Computed values

[GGA-PBEsol] Al2GaBAs4 (P-42m): energy of formation = -0.18 eV/atom
[SevenNet-0 (machine-learned potential)] monoclinic MgZn2Cd3O6 (No. 8): energy of formation = -1.45 eV/atom
[SevenNet-0 (machine-learned potential)] wolframite-type ScTaO4: energy of formation = -3.24 eV/atom
[GGA-PBEsol] LaIrSi3 (I4mm) (remark: doubtful: it includes the strain energy of another functional's geometry): energy of formation = -0.91 eV/atom
[LDA] Sn3GeS4Se4, nanosheet: energy of formation = -0.29 eV/atom
[MACE-MPA-0+D3(BJ) (machine-learned potential)] monoclinic HfZrTi2O8 (No. 8): energy of formation = -3.41 eV/atom
[PBE+D3(BJ)] Sn3ZnO4 (I4mm): energy of formation = -1.27 eV/atom
[MACE-MPA-0+D3(BJ) (machine-learned potential)] AlScO3 (P3m1): energy of formation = -3.34 eV/atom
[LDA] trigonal TaSiC2 (No. 156) (remark: doubtful: it includes the strain energy of another functional's geometry): energy of formation = 0.10 eV/atom
[PET-OMat-S (machine-learned potential)] orthorhombic Ca2Ag7 (No. 63): energy of formation = -0.24 eV/atom; vs observed: formation enthalpy -169 kJ/mol (by solution calorimetry)
[SevenNet-0+D3(BJ) (machine-learned potential)] trigonal TlGaSSe (No. 156): energy of formation = -0.40 eV/atom
[GGA-PBEsol] rhombohedral GaSc2AlO6 (No. 146): energy of formation = -3.06 eV/atom
[GGA-PBE] cubic Mn3ReNi8In4 (No. 221): energy of formation = -0.01 eV/atom
[SevenNet-0 (machine-learned potential)] hexagonal Sc8Te (No. 189): energy of formation = -0.31 eV/atom
[MACE-MPA-0 (machine-learned potential)] orthorhombic PdNiGaAs (No. 31): energy of formation = -0.39 eV/atom
[PBE+D3(BJ)] monoclinic Ga3Te2Se (No. 12): energy of formation = -0.39 eV/atom
[PET-OMat-S (machine-learned potential)] orthorhombic W2HfSnS8 (No. 25) (remark: doubtful: it includes the strain energy of another functional's geometry): energy of formation = -0.60 eV/atom
[LDA] rhombohedral MgHfO3 (No. 148): energy of formation = -3.60 eV/atom
[LDA] orthorhombic HfZr2AlC4 (No. 47) (remark: doubtful: it includes the strain energy of another functional's geometry): energy of formation = -0.47 eV/atom
[GGA-PBE] orthorhombic TiPtSi2 (No. 31): energy of formation = -0.61 eV/atom
[r²SCAN] YGaO3 (R32): energy of formation = -2.82 eV/atom
[GGA-PBEsol] Ga7AsP3Sb3 (R3) (remark: doubtful: it includes the strain energy of another functional's geometry): energy of formation = -0.22 eV/atom
[SevenNet-0 (machine-learned potential)] monoclinic Al4BSb3As2 (No. 8): energy of formation = -0.12 eV/atom
[GGA-PBEsol] orthorhombic CdCuGeO4 (No. 26): energy of formation = -1.19 eV/atom